Calculated properties

When an atomically thin sheet of HfSeTe (in-plane ε$_{xx}$ = ε$_{yy}$ = +1.2%) is calculated with DFT (PBE), the electron affinity is 4.72 eV. When rhombohedral NbSi$_{6}$C$_{5}$Ge$_{2}$ (#160) is calculated with DFT (PBEsol), the density of states within about 0.4 eV of the Fermi level is 0.310 states/eV per atom. We ran DFT-LDA on hexagonal IrRh$_{2}$Co$_{9}$ (#189) (+0.75% biaxial strain parallel to (0001)) and found that its net moment is 1.29 μB per atom. We ran DFT (PBEsol) on CaCd2As2 (P-3m1) and found that its calculated band gap is 0.27 eV. When orthorhombic Ca$_{3}$GeS (#62) is calculated with r2SCAN meta-GGA, the density is 2.692 g/cm³, the mean distance to the nearest neighbour is 2.797 Å, the lattice constant a is 7.672 Å, the lattice constant b is 10.22 Å, the lattice constant c is 7.077 Å and the shortest distance from Ca to another atom is 2.754 Å. We ran PET-OMat-S (machine-learned potential) on orthorhombic HfO$_{2}$ (#61) and found that its volume is 13.2 Å³ per atom. As measured, it has a volume of 11.04 Å³/atom (diffraction). When LaNbO4 (P-4m2) is calculated with DFT (PBE), the energy of formation is -2.83 eV per atom. We ran r2SCAN meta-GGA on rhombohedral RuCoSi$_{4}$ (#166) (under an applied pressure of 10 GPa) and found that its lattice constant a is 3.656 Å, its lattice constant c is 20.26 Å, its density is 5.785 g/cm³ and its mean distance to the nearest neighbour is 2.268 Å. When cubic ThGa$_{12}$ (#225) is calculated with PET-OMat-S (machine-learned potential), the elastic constant C11 is 43.23 GPa, the elastic constant C12 is 52.67 GPa and the elastic constant C44 is 23.44 GPa. We ran DFT (PBE) on rhombohedral Sc$_{2}$LuAlO$_{6}$ (#146) and found that its density is 5.575 g/cm³, its mean distance to the nearest neighbour is 2.008 Å, its lattice constant a is 5.306 Å, its lattice constant c is 14.21 Å and its mean distance from the Lu site to its 6 nearest neighbours is 2.240 Å. When tetragonal ordered SnS$_{0.5}$Se$_{0.5}$ (#123) (constrained to the Cd$_{2}$SSe lattice) is calculated with DFT-LDA, the mean distance to the nearest neighbour is 2.734 Å and the mean distance from the Sn site to its 6 nearest neighbours is 2.736 Å. When tetragonal CoSbO$_{3}$ (#99) is calculated with rev-vdW-DF2, the volume is 12.6 Å³ per atom. We ran r2SCAN meta-GGA on monoclinic Tl$_{2}$CO$_{3}$ (#12) (+3% biaxial strain parallel to (010)) (remark: doubtful) and found that its hole mass (harmonic mean over directions) is 2.228 m_e. We ran DFT-LDA on hexagonal WMoSe$_{2}$Te$_{2}$ (#187) (+1% biaxial strain parallel to (0001)) and found that its mean electron mass is 0.46 electron masses. We ran RPBE on tetragonal ordered Rh$_{3}$Ge$_{0.5}$Si$_{0.5}$ (#123) and found that its density of states within about 0.2 eV of the Fermi level is 1.153 states/eV per atom. When triclinic Li$_{4}$SiO$_{4}$ (#2) is calculated with DFT (PBE), the calculated smallest direct gap is 5.259 eV. We ran SevenNet-0 (machine-learned potential) on In3GaAs4 (P-43m) and found that its energy of formation is -0.25 eV per atom. When half-Heusler YNiBi is calculated with DFT (PBE), the lowest optical phonon at the zone centre (negative if imaginary) is 143.8 cm⁻¹. When ReTi3S8 (P-6m2) is calculated with PBE+D3(BJ), the net moment is 0.01 μB per atom. We ran DFT (PBEsol) on orthorhombic Zn$_{2}$SnO$_{4}$ (#55) (+0.5% biaxial strain parallel to (001)) and found that its mean electron mass is 0.16 electron masses. Experimentally, unstrained Zn2SnO4 (Fd-3m) has an electron mass of 0.23 m_e. When tetragonal HfGeSi$_{2}$O$_{8}$ (#119) is calculated with DFT (PBEsol), the mean electron mass is 0.38 electron masses. We ran DFT (PBEsol) on tetragonal GdYSi$_{4}$ (#119) and found that its volume is 18.8 Å³ per atom. We ran PBE+D4 on orthorhombic ordered Na$_{0.5}$Li$_{0.5}$C (#44) (+1% biaxial strain parallel to (010)) (remark: doubtful) and found that its lowest optical phonon at the zone centre (negative if imaginary) is 182.4 cm⁻¹. When monoclinic Mn$_{3}$SSe$_{2}$ (#12) (biaxially strained by +4.5% in the (010) plane, cell otherwise fixed) is calculated with DFT (PBEsol), the mean distance to the nearest neighbour is 2.620 Å, the shortest distance from S to its first shell of neighbours is 2.567 Å and the longest distance from S to its first shell of neighbours is 2.722 Å.